DFT results

Q: What does RPBE give for inverse Heusler Fe2CoSi?
A: The lattice constant a is 5.647 Å.
As measured, it has a = 5.64 Å (polycrystal, 295 K, powder X-ray diffraction).

Q: What does HSE06+D3 give for PbFCl-type strontium fluoride chloride?
A: The lattice constant a is 4.079 Å and the lattice constant c is 6.918 Å.
Experimentally, it has a = 4.126, c = 6.958 Å.